Simulation summary

At the HSE06 level, Zn2HfGeO6 (P21/c) shows a theoretical E_g (direct) of 4.37 eV and a density ρ of 6.32 g/cm^3.

At the r²SCAN level, Mn2FeGa (Cmcm) (remark: the magnetic order is undecided) shows a maximum local magnetic moment of 3.35 μB, a magnetization of 1.97 T, a spin polarization ratio at the Fermi energy (absolute value) of 47 % and an E(lowest non-FM order) − E(FM) of 2 meV per magnetic atom. Experiment gives Mn2FeGa (tetragonal Heusler (D0_22-type), I4/mmm) a saturation moment per atom of 0.1775 μB (5 K, magnetometry).

According to r²SCAN, ScZr2Nb2Mn4Fe4Al2 (I-4) (remark: the magnetic order is undecided) has a net spin moment of 0.04 μ_B/atom.

At the r2SCAN+rVV10 level, GeS2 (Cmce) (no spin) shows a ΔH_f of -0.39 eV atom⁻¹. As measured, GeS2 (phase not stated) has a formation enthalpy of -125.4 kJ/mol (298 K).

At the r²SCAN level, NiPd2Zn (Fm-3m) shows a maximum local magnetic moment of 0.88 μB, a magnetization of 0.00 T, a spin polarization ratio at the Fermi energy (absolute value) of 0.00 % and an E(lowest non-FM order) − E(FM) of -5 meV per magnetic atom.

At the r²SCAN level, Nb2InSn (Imm2) shows an average volume per atom of 20.5 Å^3/atom.

According to r²SCAN, Sc2CrMoN5 (P2/m) has a ΔH_f of -1.23 eV atom⁻¹.

At the r2SCAN+rVV10 level, Ge3As2Se3 (R-3m) shows a ΔH_f of -0.17 eV atom⁻¹.

At the r²SCAN level, PtAu2MoO6 (P2/c) shows an average volume per atom of 14.8 Å^3/atom.

According to r²SCAN, Sm2CrNiSi4 (Pmmn) has an average volume per atom of 17.5 Å^3/atom.

According to r²SCAN, Ga2SiN3 (P-3m1) has a theoretical E_g (direct) of 2.39 eV.

According to r2SCAN+rVV10, SbB2O2F5 (P-1) has a modulus of rigidity of 12 GPa and a Young's modulus (Y) of 30 GPa.

At the r²SCAN level, Zn3Ta2O8 (C2/c) shows a modulus of rigidity of 46 GPa and a Young's modulus (Y) of 123 GPa.

At the r²SCAN level, Ca5Nb3O12 (P-1) shows a net spin moment of 0.00 μ_B/atom.

At the r²SCAN level, Hf2FeC2 (I4/mmm) (remark: the magnetic order is undecided) shows a net spin moment of 0.45 μ_B/atom.

According to a learned potential, on a structure that the potential relaxed and DFT didn't, Hf2GeO2 (Amm2) has an equilibrium volume V_0 from ML force field relaxation only (no DFT relaxation) of 14.23 Å^3/atom, an energy of formation ΔE_f from a machine-learned interatomic potential at the geometry optimized with that potential rather than DFT of -2.343 eV atom⁻¹ and a MLIP energy above competing phases (MLIP-relaxed structure, no DFT relaxation) of 294 meV/atom.